Calculated properties

## CsRb2Ag3As2 (space group R-3m, no. 166), (0001) plane strained biaxially by -3%
PBEsol results
average volume per atom: 29 A^3/atom

## Mn4Si7 (space group P-4c2, no. 116), +0.8% [001] uniaxial strain
r2SCAN results
average volume per atom: 12 A^3/atom
expt.: unstrained Mn4Si7 (P-4c2): volume = 12.12 Å³/atom (diffraction)

## InGa3PSb3 (space group Amm2), -1.5% biaxial strain in the (100) plane
PET-MAD-S 1.6 (machine-learned potential) results
average volume per atom: 27 A^3/atom

## In3AlSb4 (space group Pc, no. 7)
r2SCAN results
average volume per atom: 34 A^3/atom

## La2ZnSi (space group P4/mmm, no. 123)
PBEsol results
average volume per atom: 25 A^3/atom

## Ni3AuN (space group Pm-3m)
SevenNet-0 (machine-learned potential) results
average volume per atom: 11 A^3/atom

## Nb4MgC2As (space group P-6m2, no. 187)
PET-OMAD-S (machine-learned potential) results
average volume per atom: 15 A^3/atom

## Cs3H2F (space group Immm)
r2SCAN results
average volume per atom: 30 A^3/atom

## Pt2Zn (space group Fd-3m, no. 227)
PBEsol results
average volume per atom: 16 A^3/atom

## Cr2AlInSe6 (space group Cm, no. 8), ↑↓↑↓ spin stacking of (001) planes
r2SCAN+rVV10 results
average volume per atom: 23 A^3/atom

## YScGaN3 (space group Imm2), at 7.5 GPa
PBEsol results
average volume per atom: 11 A^3/atom

## Pb3Sn2CdTe6 (space group C2/m, no. 12), under 1.5 GPa pressure
SOGGA11 results
average volume per atom: 31 A^3/atom

## Ca3Cu3Ga6Sn2Si (space group C2, no. 5), under 3 GPa pressure
r2SCAN results
average volume per atom: 19 A^3/atom

## Rh2Al3 (space group I4/mmm)
PBEsol results
average volume per atom: 14 A^3/atom

## CsLaCdTe3 (space group Cmcm, no. 63)
r2SCAN results
average volume per atom: 41 A^3/atom
expt.: volume = 39.28 Å³/atom (293 K, diffraction)

## NiTi (space group P-3), +1% uniaxial strain along [0001]
r2SCAN results
average volume per atom: 13 A^3/atom
expt.: unstrained NiTi (P-3): volume = 13.66 Å³/atom (diffraction)

## Pd2Cu2Ag3 (space group Cm), +2% biaxial strain in the (010) plane
PBEsol results
average volume per atom: 15 A^3/atom

## Nb5WCo4 (space group P4/mmm), -0.75% uniaxial strain along [001]
SOGGA results
average volume per atom: 14 A^3/atom

## WPd (space group P4/nmm, no. 129)
HISS results
average volume per atom: 15 A^3/atom

## Sc2CoIn8 (space group P4/mmm, no. 123)
PET-OMat-S (machine-learned potential) results
average volume per atom: 22 A^3/atom

## PbZn3SeTe3 (space group Amm2, no. 38)
r2SCAN results
average volume per atom: 31 A^3/atom

## Co2NiPt2 (space group R3m, no. 160)
PBEsol results
average volume per atom: 13 A^3/atom

## YCu2Sn2 (space group P4/nmm, no. 129)
HSEsol results
average volume per atom: 20 A^3/atom

## Ti5In (space group Cmmm, no. 65)
PBEsol results
average volume per atom: 17 A^3/atom